We ran optB88-vdW on the PdRhSe₃(101̄0) surface [R3̄, No. 148] (3.7 Å thin film) and found that its electron affinity (EA) is 4.94 eV.
We ran HSE06 on the ordered AgGe₀.₅Si₀.₅S₂(110) surface [Pmn2₁, No. 31] (10.3 Å thin film) and found that its electron affinity (EA) is 3.23 eV.
When the NiTi₂O₅(001) surface [Cmcm, No. 63] (4.9 Å thin film) is calculated with LDA+U, the electron affinity (EA) is 2.83 eV.
In the lab, SnSe (orthorhombic (GeS-type, Pnma)) shows an electron affinity of 4.03 eV ((100) face, photoemission plus optical absorption). When a two-dimensional crystal of stannous selenide (SnSe) [P2₁/m, No. 11] (4 layers thick) is calculated with HSE06 (remark: doubtful: the cells may differ in a second way, such as a distortion that only some of them made, so their differences needn't come from the stated change), the electron affinity (EA) is 3.47 eV.
When the Cd₆SSe₅(101̄0) surface [P31m, No. 157] (12.8 Å thin film) is calculated with HSE06, the electron affinity (EA) is 4.17 eV.
We ran r2SCAN on the (010) surface of MgZn4Se4Te [Imm2] (8.2 Å film) and found that its electron affinity (EA) is 3.52 eV.
We ran rev-vdW-DF2 on a two-dimensional crystal of aluminium trichloride (AlCl₃) [R3̄, No. 148] (1L nanosheet) and found that its electron affinity (EA) is 2.40 eV.
When the MgHfAs₂(112̄0) surface [R3m, No. 160] (7.6 Å thin film) is calculated with HSE06, the electron affinity (EA) is 4.05 eV.
When the ordered BeHg₀.₅Zn₀.₅S₂(010) surface [Cm, No. 8] (7.3 Å thin film) is calculated with r2SCAN, the electron affinity (EA) is 3.66 eV.
We ran HSE06 on the (100) surface of Cd4ZnS4Te [I-4m2] (4.1 Å film) and found that its electron affinity (EA) is 3.37 eV.
We ran r2SCAN+rVV10 on the ordered Mg₀.₅Cd₀.₅O(100) surface [Pmmn, No. 59] (9.4 Å thin film) and found that its electron affinity (EA) is 4.09 eV.
We ran r2SCAN on neutral antisite Cl on the Au sublattice (ClAu) in a sheet of silver tetrachloroaurate (AgAuCl₄) (supercell size: 36 atoms) and found that its electron affinity (EA) is 5.93 eV.
When the ScAl₅N₆(101̄0) surface [P31m, No. 157] (9.6 Å thin film) is calculated with HSE06, the electron affinity (EA) is 2.49 eV.
We ran SCAN+rVV10 on the (001) surface of SrSnF6 [Fm-3m] (8.7 Å film) and found that its electron affinity (EA) is 3.47 eV.
When the (11-20) surface of CdHg2ZnS4 [P3m1] (4.0 Å film) is calculated with r2SCAN, the electron affinity (EA) is 3.88 eV.
We ran MS-B86bl on the (10-10) surface of Ag3AuSe2 [R32] (6.3 Å film) and found that its electron affinity (EA) is 4.24 eV.
When the Cs₂KRhCl₆(110) surface [Fm3̄m, No. 225] (14.9 Å thin film) is calculated with SG4, the electron affinity (EA) is 3.78 eV.
When the (11-20) surface of Rb2KAt3 [P-3m1] (7.8 Å film) is calculated with rev-vdW-DF2, the electron affinity (EA) is 2.54 eV.
When a two-dimensional crystal of Li₂ReBr₆ [P3̄1m, No. 162] (1L nanosheet) is calculated with PBEsol (remark: not the ground state), the electron affinity (EA) is 5.43 eV.
We ran rVV10 on a sheet of Bi2SSeI2 [Pm] (3 layers) (remark: doubtful) and found that its electron affinity (EA) is 4.74 eV.
We ran r2SCAN on a two-dimensional crystal of AcPtI and found that its electron affinity (EA) is 3.95 eV.
When the Pb₂HgS₃(100) surface [C2/m, No. 12] (18.0 Å thin film) is calculated with SCAN+rVV10, the electron affinity (EA) is 3.96 eV.
We ran WC on a (001) slab of calcium orthosilicate (Ca₂SiO₄) [C2/c, No. 15] (14.9 Å thin film) and found that its electron affinity (EA) is 2.42 eV.
We ran HSE06 on the (11-20) surface of RbHS [R3m] (10.3 Å film) and found that its electron affinity (EA) is 1.42 eV.